DFT results

Experimentally, Ag2GeS3 (Cmc21) has a smallest direct gap of 2.13 eV (powder, UV-vis diffuse reflectance).
Q: What does HSE06 give for Ag<sub>2</sub>GeS<sub>3</sub> in Cmc2<sub>1</sub>?
A: The computed direct band gap is 1.86 eV.